| formula | symmetry | system | experiment | theory | result |
|---|---|---|---|---|---|
| SrMg2H6 | P4/mmm | at 8 GPa | - | HSE | lowest optical phonon at the zone centre (negative if imaginary) 135.0 cm⁻¹ |
| bismuth sulfochloride (BiSCl) | P2_1/m | - | BiSCl (Pnma): volume = 25.79 Å³/atom (diffraction) | HSE06+D3 | volume 29.1 Å³/atom |